Computed values

r²SCAN gives Sr3NiTa2O9 (space group P-3m1) a magnetization M of 0.13 μB/atom.

GGA-PBE predicts that L12 CuNi3 has a theoretical E_g of 0.00 eV.

PBE0@PBE predicts that Pb2TeSeO6 (space group Pm) has a theoretical E_g of 4.25 eV.

LDA predicts that paraelectric LN (pressure: 20 GPa) has a volume of 9.4 A^3/atom. In the lab, LiNbO3 (R-3c) at ambient pressure shows a volume of 10.29 Å³/atom (diffraction).

GGA-PBE predicts that NbGa3 (space group I4/mmm) (pressure: 10 GPa) has a volume of 15.0 A^3/atom. Measurements on NbGa3 (I4/mmm) at ambient pressure find a volume of 15.69 Å³/atom (diffraction).

mBJ gives rock salt lithium chloride (pressure: 12 GPa) (remark: doubtful) a m_h* (harmonic average over directions) of 1.157 m_e.

GGA-PBE predicts that CsAu3O2 (space group P-3m1) (-2.25% biaxial strain in the (10-10) plane, other dimensions held) has a minimum optical phonon frequency ω_min at the Γ point (imaginary modes negative) of 24.96 cm⁻¹, an average high-frequency dielectric constant of 4.436 and a long-wavelength refractive index n_∞ averaged over polarisation directions of 2.106.

GGA-PBEsol gives Cd2ZnSTe2 (space group Imm2) a theoretical E_g^dir of 0.646 eV.

vdW-DF-C09 predicts that HfWTiN3 (space group Imm2) has a heat of formation of -1.64 eV/atom.

PET-OMat-S+D3(BJ) (machine-learned potential) gives SnPtS4 (space group P2/m) ((100) plane strained biaxially by -1%) a minimum optical phonon frequency ω_min at the Γ point (imaginary modes negative) of 102.0 cm⁻¹.

GGA-PBE gives SnPbGe2 (space group P3m1) a volume of 31.7 A^3/atom.

r²SCAN predicts that ZrVN2 (space group Imm2) has an electronic density of states near the Fermi level (within about 0.2 eV) of 0.216 states/eV per atom, a mean Fermi speed of 1.819 10⁵ m/s, a spin polarisation near the Fermi level of -62.78 % and a largest local spin magnetic moment μ_spin of 0.688 μ_B.